DFT results

zirconium mononitride (space group P-6m2, No. 187); DFT (PBE) (remark: doubtful: it includes the strain energy of another functional's geometry); ΔHf -1.37 eV/atom; vs experiment: ZrN (Fm-3m): formation enthalpy -87 kcal/mol (298 K)
ordered CdS0.25Se0.25Te0.5 (space group P3m1, No. 156), +1.5% biaxial strain parallel to (0001), zero out-of-plane strain; DFT (r2SCAN); avg. NN distance rNN 2.702 angstrom; distance from selenium to the closest atom in its first coordination shell 2.680 angstrom; longest Se–neighbour distance in the first coordination sphere 2.723 angstrom
In3P2Sb (space group C222_1, No. 20); DFT (PBE) (remark: doubtful: it includes the strain energy of another functional's geometry); E − E(I-4m2 ordering) -8.875 meV per atom
Sr4Cr2InO9 (space group Fmm2); PBE+U; ΔHf -2.66 eV/atom
In2GaP3 (space group Imm2), +4.5% shear strain between [010] and [001]; PBE0@PBE; calculated E_gap 2.10 eV
NBT (space group C2/m, No. 12); DFT (PBE); ΔHf -2.43 eV/atom
Cl6LuSc (space group R3, No. 146); PET-OMat-S+D3(BJ) (machine-learned potential); lowest zone-center optical phonon frequency (negative if imaginary) 64.88 cm-1
Cu2InAlO4 (space group P-3m1); MACE-MPA-0 (machine-learned potential); incompressibility 130 GPa
ordered Al0.5In0.5Sb (space group R3m, No. 160); DFT-LDA; average volume per atom 30.6 Å³ per atom
Sn2SSe (space group P4/mmm); DFT (PBEsol); incompressibility 59 GPa
Ga2GeSiO7 (space group Cm); DFT (PBE) (remark: doubtful: it relaxed to a cell whose proportions differ from the given one's by over 8%); average volume per atom 11.5 Å³ per atom
ordered Hf0.75Ti0.25N (space group Pm-3m, No. 221), uniaxial strain ε = +1.5% along [111]; AM05; DOS within ~0.2 eV of EF 0.384 states/eV per atom
IrO5W (space group Amm2, No. 38); PET-OMat-S (machine-learned potential) (remark: without LO-TO splitting); highest Γ-point phonon frequency 922 cm-1
Ge3SiSn2 (space group Imm2, No. 44); DFT (PBEsol); average volume per atom 26.0 Å³ per atom
GeMo3NbSi3 (space group Pm, No. 6); DFT (PBE) (remark: doubtful: it includes the strain energy of another functional's geometry); ΔHf -0.23 eV/atom
fluorite TiO2 (space group Fm-3m); DFT (PBE); average volume per atom 9.4 Å³ per atom; vs experiment: TiO2 (P42/mnm): volume 10.39 Å³/atom (diffraction)
ordered Hf0.5Ti1.5NbN3 (space group P3m1, No. 156); DFT (PBE) (remark: doubtful: it includes the strain energy of another functional's geometry); ΔHf -1.53 eV/atom
CHfMoSi (space group R3m, No. 160); PET-OMat-S (machine-learned potential); isotropic shear modulus μ (Hill approximation) 40.27 GPa; Young's modulus E in the Hill approximation 112.3 GPa; stiffness matrix element C11 249.0 GPa; stiffness matrix element C12 126.9 GPa; stiffness matrix element C13 149.1 GPa; stiffness matrix element C33 258.7 GPa
B6As (space group R-3m); DFT (r2SCAN); calculated lowest direct bandgap 2.966 eV; vs experiment: B6As (R-3m): smallest direct gap 3.46 eV (film, room-temperature spectroscopic ellipsometry)
Cu2ClF (space group P4/mmm); DFT (PBEsol); lowest zone-center optical phonon frequency (negative if imaginary) -98.59 cm-1
V2O5 (space group Cm), on the lattice of Ta2O5; WC (remark: doubtful); mh* (harmonic average over directions) 1.510 m_0
ordered Ta0.375Nb0.625N (space group P3m1, No. 156), uniaxial strain ε = +1.5% along [0001]; DFT (r2SCAN); average transverse strain -0.245 %
O4Pt3Zn (space group Pm-3n, No. 223); DFT (PBE); ΔHf -0.41 eV/atom
CoPd (space group Pmm2, No. 25), spin polarisation off; SCAN; DOS within ~0.2 eV of EF 2.653 states/eV per atom